Simulation summary

[DFT-PBE] Zr2CN (R-3m): formation energy = -1.40 eV/atom
[PET-MAD-S 1.6 (machine-learned potential)] Zr2S2SeTe (Pm), two-dimensional structure, 1L (remark: doubtful: it includes the strain energy of another functional's geometry): formation energy = -1.55 eV/atom
[r2SCAN+D4] L12 Ag3Mg (remark: doubtful: it includes the strain energy of another functional's geometry): formation energy = -0.12 eV/atom
[DFT-PBEsol] zircon-type lutetium vanadate (I4_1/amd): formation energy = -3.04 eV/atom
[PBE+D3(BJ)] NbS2Br2 (C2/m): formation energy = -1.04 eV/atom
[DFT-PBEsol] HfSnO4 (P21/c): formation energy = -2.61 eV/atom
[r2SCAN+rVV10] Ga2AlAs3 (P3m1) (remark: doubtful: it includes the strain energy of another functional's geometry): formation energy = -0.49 eV/atom
[DFT-PBEsol] yttrium orthotantalate (YTaO4) (P2_1): formation energy = -3.31 eV/atom; vs expt.: YTaO4 (M' monoclinic, P2/c): formation enthalpy -2067 kJ/mol (powder, 298 K, oxide melt solution calorimetry with literature oxide enthalpies)